| formula | symmetry | system | functional | remark | computed minimum direct band gap [eV] | experimental value |
|---|---|---|---|---|---|---|
| SrZnO2 | Pnma | - | HSE12 | - | 4.350 | SrZnO2 (Pnma): band gap 3.95 eV (nanostructure, optical absorption edge) |
| Ba₄PBiO | I4mm | (100) surface, 10.2 Å film | HISS+SOC | - | 0.489 | - |
| Pb₅HgTe₆ | C2/m | - | HSE | doubtful: the gap is so narrow that the bands may be crossed or inverted | 1.020 | - |
| Ag₂InBS₄ | I4̄ | (100) surface, 13.9 Å film | r²SCAN | - | 1.645 | - |
| InAlS₂ | C2 | (100) surface, 20.0 Å film | HSE | - | 1.635 | - |
| Bi₂S₃ | R3̄c | (0001) surface, 12.4 Å film | HSE | - | 2.047 | Bi2S3 (Pnma): smallest direct gap 1.7 eV (electrodeposited film) |
| Mg2HgZnS4 | I-42m | (100) surface, 14.2 Å film | HISS+SOC | - | 3.226 | - |
| SrIn₂P₂ | R3̄m | - | r²SCAN | - | 0.642 | - |
| MgAc₂O₄ | I4/mmm | (100) surface, 7.9 Å film | SOGGA | - | 2.539 | - |
| CaZrV₂O₈ | I4̄m2 | (100) surface, 3.5 Å film | HISS+SOC | - | 5.141 | - |
| ZnHfN2 | P3m1 | (11-20) surface, 9.7 Å film | HSE12 | - | 3.441 | - |
| KAuSe | Cmcm | (010) surface, 16.3 Å film | WC | - | 1.981 | - |
| Hf₂ZrSnS₈ | C2/m | free-standing 2D crystal, 1 layer | LDA | - | 1.164 | - |
| RbIF | - | film, in (101) orientation,, about 8 Å thick (on the ordered crystal's own axes), with K for the outermost Rb | optB88-vdW | - | 1.492 | - |
| In₂Al₃N₅ | C2 | (100) surface, 3.6 Å film | HSE | - | 1.138 | - |
| ZnInAsTe | R3m | (11-20) surface, 8.6 Å film | r2SCAN+rVV10 | - | 1.414 | - |